Task: estimate the HSE result for V3Mo2Ru [P4/mmm].
Answer: theoretical band gap 0.00 eV

Task: estimate the HISS result for SiO2 [I-42d].
Answer: theoretical band gap 8.75 eV
As measured, SiO2 (phase not stated) has a band gap of 9.0 eV (indirect).

Task: estimate the r²SCAN result for BaFe2PAs [Fmm2].
Answer: volume 18.6 Å³ per atom

Q: What does GGA-PBEsol give for hexagonal ZrTe [P6_3mc] (remark: without LO-TO splitting)?
A: The top optical phonon is 256 cm⁻¹.

Task: estimate the SCAN+rVV10 result for tetragonal Sr3Ga2Se6 [I4/mmm].
Answer: energy of formation -1.38 eV per atom

Task: estimate the r²SCAN result for CoSb3 [Im-3].
Answer: lowest optical phonon at the zone centre (negative if imaginary) 81.94 cm⁻¹, mean lattice thermal conductivity at 300 K 12.46 W/(m K) and mean lattice thermal conductivity at 300 K with a single isotope of each element 12.59 W/(m K)
Experiment gives it a thermal conductivity of 10 W/(m K) (skutterudite, approximate).

Task: estimate the GAM result for trigonal NiCuP2 [P-3m1].
Answer: energy of formation 0.09 eV per atom

Q: What does r²SCAN give for cubic YZrPtPd [F-43m]?
A: The energy of formation is -0.92 eV per atom.

Task: estimate the MACE-MPA-0 (machine-learned potential) result for trigonal Mg6Cu2Pd [P-3m1].
Answer: lowest optical phonon at the zone centre (negative if imaginary) 44.91 cm⁻¹

Q: What does SevenNet-l3i5 (machine-learned potential) give for BaTa2Se6 [P-31m]?
A: The energy of formation is -1.02 eV per atom.

Task: estimate the r²SCAN result for Pb3Se2Te [C2/c].
Answer: volume 31.3 Å³ per atom

Task: estimate the HSE result for CaLa2ZrO6 [R3].
Answer: theoretical band gap 5.97 eV

Q: What does PET-MAD-S 1.6 (machine-learned potential) give for rhombohedral ordered MgS0.5Te0.5 [R3m]?
A: The energy of formation is -1.32 eV per atom.

Task: estimate the M06-SX result for tetragonal MgCN2 [I-4m2].
Answer: theoretical smallest direct gap 5.378 eV

Q: What does HSE give for NaBC [P63/mmc]?
A: The theoretical band gap is 1.68 eV.

Q: What does r²SCAN give for VW2MoSi8 [Pmmm]?
A: The volume is 13.2 Å³ per atom.

Task: estimate the r²SCAN result for LaCN2Br [P21/m] (on the lattice of LaCN2Cl).
Answer: static permittivity 12.4

Q: What does GGA-PBEsol give for Ba2BiTaO6 [C2/m]?
A: The lowest optical phonon at the zone centre (negative if imaginary) is 61.86 cm⁻¹, the mean electronic relative permittivity is 5.680 and the long-wavelength refractive index (mean over directions) is 2.383.

Q: What does HSE give for tetragonal AgTlI2 [I4/mcm] (4 GPa)?
A: The theoretical smallest direct gap is 1.674 eV.

Task: estimate the PET-OMat-S (machine-learned potential) result for TiRhCu2Al8 [P422].
Answer: volume 15.9 Å³ per atom

Q: What does MACE-MPA-0 (machine-learned potential) give for monoclinic Hg2Ag3 [C2/m] (remark: without LO-TO splitting)?
A: The top optical phonon is 108 cm⁻¹.

Task: estimate the GGA-PBEsol result for B2Al4Sb5As [P3m1].
Answer: elastic constant C44 30.82 GPa, Poisson's ratio (Hill average) 0.269, Vickers hardness (empirical estimate) 5.327 GPa, longitudinal speed of sound in a polycrystal 4.905 km/s, transverse speed of sound in a polycrystal 2.760 km/s and elastic Debye temperature 315.6 K

Q: What does TASK give for NbNiAs [P-62m]?
A: The density of states within about 0.2 eV of the Fermi level is 0.554 states/eV per atom.

Q: What does r2SCAN-L give for hexagonal TiHf2B6 [P6/mmm]?
A: The density of states within about 0.2 eV of the Fermi level is 0.118 states/eV per atom.

Q: What does HSE give for WNb2Al [P4/mmm] (remark: without LO-TO splitting)?
A: The top optical phonon is 311 cm⁻¹.

Q: What does PET-OMAD-S (machine-learned potential) give for monoclinic ordered Ba0.5Sr0.5MoO4 [Pm] (+1.6% (100) biaxial strain) (remark: without LO-TO splitting)?
A: The top optical phonon is 898 cm⁻¹.
In the lab, unstrained Ba0.5Sr0.5MoO4 (alloy, I41/a) shows a highest zone-centre phonon of 892 cm⁻¹ (FT-Raman).

Task: estimate the r²SCAN result for monoclinic CrAs2 [C2/m] (remark: without LO-TO splitting).
Answer: top optical phonon 361 cm⁻¹

Q: What does OFR2 give for tetragonal BaYIn2 [P4/mmm] (remark: doubtful: it includes the strain energy of another functional's geometry)?
A: The energy of formation is -0.54 eV per atom.

Q: What does HSE give for orthorhombic ordered Sn0.25Si0.25Ge0.5 [Pmm2] (uniaxial strain ∥ [100]: -2.4%)?
A: The theoretical band gap is 0.00 eV.

Task: estimate the rVV10 result for ε-InSe [P-6m2] ([1-100], [0001] shear strain component = +1.12%) (remark: without LO-TO splitting).
Answer: top optical phonon 211 cm⁻¹
When unstrained InSe (P-6m2) is measured, the highest zone-centre phonon is 226 cm⁻¹ (Raman scattering).

Task: estimate the HSE result for Cu2Al2S2TeSe [P1] (remark: doubtful: it includes the strain energy of another functional's geometry).
Answer: energy of mixing from CuAlSTe and CuAlSSe in the Cc structure 8.305 meV/atom

Task: estimate the rVV10 result for orthorhombic ordered Al0.5In0.5OCl [Pmm2].
Answer: mean electron mass 0.37 electron masses